Simulation summary

Mo4SSe5Te2 in No. 156, (0001) plane strained biaxially by +1.6%, remaining dimensions unchanged by PBE0@PBE -> theoretical energy band gap 1.38 eV
SiC in No. 25 by SevenNet-0 (machine-learned potential) -> cell volume per atom 10.8 Å3/atom; vs lab value: SiC (27-layer polytype, R3m): volume = 10.34 Å³/atom (diffraction)
MgNa2SnSe4 in C2/m by PET-OMAD-S (machine-learned potential) -> arithmetic mean of the Voigt and Reuss shear moduli 23.35 GPa, E_VRH 58.19 GPa, polycrystalline Poisson's ratio ν (Hill average) 0.246, vL (polycrystal) 3.913 km s⁻¹, shear sound speed (polycrystalline) 2.272 km s⁻¹, ΘD (elastic) 263.3 K
SnGeSeTe in R3m, +1% biaxial strain in the (11-20) plane by DFT (PBE) -> unit cell dimension c 21.92 angstrom, crystal density 5.779 g/cm3, mean nearest-neighbour (NN) spacing 2.864 angstrom, shortest center-to-vertex distance in the Se coordination polyhedron 2.861 angstrom, longest Se–X distance (X = first-shell neighbor) 3.173 angstrom, out-of-plane strain normal to (11-20) -0.493 %
TiS2 in No. 164, under biaxial strain of +1.5% in the (0001) plane by DFT-LDA (remark: doubtful) -> density of states within about 0.2 eV of the Fermi energy 0.187 states/eV per atom
SrAl2NbO6 in No. 121 by SevenNet-0 (machine-learned potential) -> ΔHf -2.71 eV/atom
MgGd2Ge2 in No. 127, uniaxial strain ∥ [001]: +0.75% by DFT (PBE) -> cell volume per atom 23.2 Å3/atom; vs lab value: unstrained MgGd2Ge2 (P4/mbm): volume = 22.77 Å³/atom (diffraction)
Mg3Al2N4 in C2/c, -1.5% uniaxial strain along [001] by DFT (PBE) -> lattice parameter a 10.02 angstrom, lattice parameter b 7.319 angstrom, unit cell dimension c 5.409 angstrom, crystal density 3.062 g/cm3, mean nearest-neighbour (NN) spacing 1.984 angstrom, shortest center-to-vertex distance in the Al coordination polyhedron 1.869 angstrom; vs lab value: unstrained Mg3Al2N4 (hexagonal): density = 3.05 g/cm³
Cd2Zn2S3Se in No. 156, keeping the Mg2Zn2S3Se lattice by DFT (PBE) -> mean nearest-neighbour (NN) spacing 2.409 angstrom, average nearest-neighbor distance at the 4-coordinate Cd site 2.489 angstrom
ScAlN2 in No. 156, uniaxial strain ∥ [11-20]: -1.2% by DFT (PBEsol) -> strain averaged over the two transverse directions 0.456 %
InP in No. 187 by DFT-LDA -> cell volume per atom 20.7 Å3/atom; vs lab value: InP (F-43m): volume = 25.41 Å³/atom (diffraction)
YLuP4C4 in P4/m by PET-MAD-S 1.6 (machine-learned potential) -> bulk modulus 69 GPa
corundum-type Ti2O3 by PW91 (remark: doubtful) -> density of states within about 0.2 eV of the Fermi energy 0.416 states/eV per atom
GaP by r2SCAN meta-GGA (remark: doubtful: it includes the strain energy of another functional's geometry) -> ΔHf -0.51 eV/atom; vs lab value: formation enthalpy = -102.5 kJ/mol (zincblende, 300 K)
rhombohedral GeSe in R3m by RPBE (remark: doubtful: it relaxed to a cell whose proportions differ from the given one's by over 8%) -> cell volume per atom 25.1 Å3/atom; vs lab value: GeSe (Pnma): volume = 22.91 Å³/atom (diffraction)
Pb8SSe7 in Pmmm by DFT-LDA -> cell volume per atom 27.8 Å3/atom